We ran PBE+D3(BJ) on InS (P63/mmc) and found that its volume per atom is 26.1 Å³ per atom. Experiment gives InS (Pnnm) a volume of 23.29 Å³/atom (diffraction). When K2MgH4 (#139) (+2.4% equibiaxial strain in (001)) is calculated with DFT (PBEsol), the volume per atom is 15.8 Å³ per atom. When unstrained K2MgH4 (I4/mmm) is measured, the volume is 15.82 Å³/atom (diffraction). We ran DFT (PBEsol) on Si (#12) (+1.2% strain applied along the [100] axis) and found that its volume per atom is 21.0 Å³ per atom. In experiments on unstrained Si (Fd-3m), the volume is 20.02 Å³/atom (diffraction). When YGdO3 (P3m1) (-1% uniaxial strain along [1-100]) is calculated with PET-OMat-S+D3(BJ) (machine-learned potential), the volume per atom is 13.8 Å³ per atom. We ran PBE+D3(BJ) on LiHgP (#216) (+2% equibiaxial strain in (111)) and found that its volume per atom is 19.2 Å³ per atom. When WHfSi2O8 (#6) is calculated with DFT (PBE), the volume per atom is 10.0 Å³ per atom. When rock-salt NaF (+2% strain applied along the [110] axis) is calculated with vdW-DF-cx, the volume per atom is 13.2 Å³ per atom. Measurements on unstrained NaF (Fm-3m) find a volume of 12.44 Å³/atom (303 K, diffraction). We ran DFT-LDA on face-centered cubic Ag and found that its volume per atom is 16.3 Å³ per atom. Experiment gives it a volume of 17.06 Å³/atom (diffraction). We ran PET-OMat-S (machine-learned potential) on In4GaPAs4 (#107) and found that its volume per atom is 22.8 Å³ per atom. We ran DFT (PBE) on Pt2Ni2SiGe3 (#6) (-0.5% strain applied along the [001] axis) and found that its volume per atom is 15.1 Å³ per atom. We ran DFT (PBE) on Ti3VO8 (P-4m2) and found that its volume per atom is 11.5 Å³ per atom. When chalcopyrite CuInTe2 is calculated with PBE+D4, the volume per atom is 30.5 Å³ per atom. Experiment gives CuInTe2 (I-42d) a volume of 29.33 Å³/atom (diffraction). When NiSi (#59) (+2.4% strain applied along the [010] axis) is calculated with r2SCAN meta-GGA, the volume per atom is 11.3 Å³ per atom. As measured, unstrained NiSi (Pnma) has a volume of 12.09 Å³/atom (diffraction). When Pd2InAl3 (Fmm2) is calculated with DFT (PBEsol), the volume per atom is 16.9 Å³ per atom. When Ta2TiW2C5 (#12) is calculated with r2SCAN meta-GGA, the volume per atom is 10.7 Å³ per atom. When GaAl2Sb2As (P3m1) is calculated with DFT (PBE), the volume per atom is 28.1 Å³ per atom. We ran PET-OMat-S (machine-learned potential) on Cu2InGaS4 (#82) and found that its volume per atom is 20.4 Å³ per atom. When WC-type NbN (P-6m2) (-2.4% biaxial strain in the (10-10) plane) is calculated with DFT (PBE), the volume per atom is 10.6 Å³ per atom. Experimentally, unstrained NbN (P-6m2) has a volume of 10.44 Å³/atom (diffraction). We ran DFT (PBEsol) on rock-salt GaN (#225) and found that its volume per atom is 9.4 Å³ per atom. As measured, GaN (P63mc) has a volume of 11.52 Å³/atom (diffraction). We ran DFT-LDA on InGa3Se4 (#156) and found that its volume per atom is 24.6 Å³ per atom. When C (#148) (P = 2.5 GPa) is calculated with DFT (PBE), the volume per atom is 5.6 Å³ per atom. Experiment gives C (Fd-3m) at ambient pressure a volume of 5.67 Å³/atom (323 K, diffraction). We ran PBE+D3(BJ) on FeS (#129) (+0.8% equibiaxial strain in (001)) and found that its volume per atom is 15.7 Å³ per atom. As measured, unstrained FeS (P4/nmm) has a volume of 16.98 Å³/atom (diffraction). We ran DFT (PBE) on w-BN and found that its volume per atom is 6.0 Å³ per atom. Experimentally, BN (F-43m) has a volume of 5.91 Å³/atom (diffraction). We ran AM05 on Sc2O3 (#167) (P = 4 GPa) and found that its volume per atom is 11.3 Å³ per atom. As measured, Sc2O3 (Ia-3) at ambient pressure has a volume of 11.96 Å³/atom (diffraction). We ran PBE+D3 on CuAu-I ordered InGaAs2 and found that its volume per atom is 26.3 Å³ per atom. We ran rVV10 on TaWS2Se2 (P3m1) (+0.75% biaxial strain in the (0001) plane) and found that its volume per atom is 21.0 Å³ per atom. When GaAlPSb (#156) is calculated with DFT (PBEsol), the volume per atom is 24.4 Å³ per atom. We ran r2SCAN meta-GGA on SnPb3Ge4 (P-43m) and found that its volume per atom is 31.3 Å³ per atom. When LuYOsMg (#216) is calculated with DFT (PBE), the volume per atom is 21.5 Å³ per atom. When TaNbN2 (#187) is calculated with DFT (PBEsol), the volume per atom is 10.4 Å³ per atom. We ran DFT (PBEsol) on WVSi4 (#141) and found that its volume per atom is 13.0 Å³ per atom. We ran GFN1-xTB (tight binding) on MoSSe (P63mc) (+0.8% biaxial strain in the (0001) plane) (remark: doubtful: it relaxed to a cell whose proportions differ from the given one's by over 8%) and found that its volume per atom is 19.2 Å³ per atom.